CaMgSc4O8 [R3m] by HSE06 hybrid DFT → calculated widest gap near the Fermi level 5.673 eV, calculated gap between filled and empty levels 5.673 eV
Mg2VI6 [P-31m], neutral I vacancy, 27-atom cell by HSE06+D3(BJ) (remark: doubtful) → calculated widest gap near the Fermi level 1.291 eV
scandium indium nitride (Sc<sub>2</sub>InN<sub>3</sub>) [Pmmm, orthorhombic], neutral vacant scandium site (site 2 of 3), 48-atom simulation cell by r2SCAN+D3(BJ)-ATM (remark: doubtful: the moment doesn't fit the electron count, so bands are partly filled on this k-mesh) → calculated widest gap near the Fermi level 1.437 eV, calculated gap between filled and empty levels 0.000 eV
Na5MoNO4 [Cmcm], Ge substituting for N, 1 in 4 by HSE06 hybrid DFT (remark: doubtful: the run may have ended in a false, metastable or unconverged electronic or spin state) → calculated widest gap near the Fermi level 1.319 eV, calculated gap between filled and empty levels 0.000 eV
Cd<sub>3</sub>HgSe<sub>2</sub>Te<sub>2</sub> [Cmm2, orthorhombic], arsenic at the tellurium position, site fraction 1/8 by mBEEF → calculated widest gap near the Fermi level 0.478 eV, calculated gap between filled and empty levels 0.000 eV
tungsten aluminum oxide (WAlO<sub>4</sub>) [C2/m, monoclinic], indium at the aluminum position, site fraction 1/8 by HSE06 hybrid DFT (remark: doubtful: the cells may differ in a second way, such as a distortion that only some of them made, so their differences needn't come from the stated change) → calculated widest gap near the Fermi level 2.224 eV, calculated gap between filled and empty levels 2.224 eV
magnesium cadmium zinc sulfide (Mg<sub>2</sub>CdZn<sub>3</sub>S<sub>6</sub>) [Cm, monoclinic], bromine at the sulfur position (next to 2 Cd and 2 Zn), site fraction 1/12 by HSE06 hybrid DFT (remark: doubtful: the moment doesn't fit the electron count, so bands are partly filled on this k-mesh) → calculated widest gap near the Fermi level 2.474 eV, calculated gap between filled and empty levels 0.000 eV, net spin moment of the cell 0.750 μB, largest spin moment on one atom 0.075 μB
Föppl-structure LiO by HSE06 hybrid DFT → calculated widest gap near the Fermi level 4.453 eV, calculated gap between filled and empty levels 4.453 eV [measured: optical gap = 3.0 eV (powder, 295 K, UV/Vis diffuse reflectance)]
In4S3Se3 [Cm], Cl substituting for Se (site 2 of 3), 1 in 9 by DFT (PBEsol) → calculated widest gap near the Fermi level 0.592 eV, calculated gap between filled and empty levels 0.000 eV
K2Na2SSe [P4mm], neutral Se-on-S antisite, 48-atom cell by OFR2 → calculated widest gap near the Fermi level 2.401 eV, calculated gap between filled and empty levels 2.401 eV
BaY2O4 [Cmcm], La substituting for Ba, 1 in 4 by r2SCAN+SOC → calculated widest gap near the Fermi level 3.225 eV, calculated gap between filled and empty levels 0.000 eV
niobium oxide (Nb<sub>2</sub>O<sub>5</sub>) [C2/m, monoclinic] by GW (G0W0@r2SCAN) (remark: doubtful: a label or description may not fit the structure that was computed) → calculated widest gap near the Fermi level 4.353 eV, calculated gap between filled and empty levels 4.353 eV [measured: Nb2O5 (phase not stated): band gap = 3.49 eV (approximate)]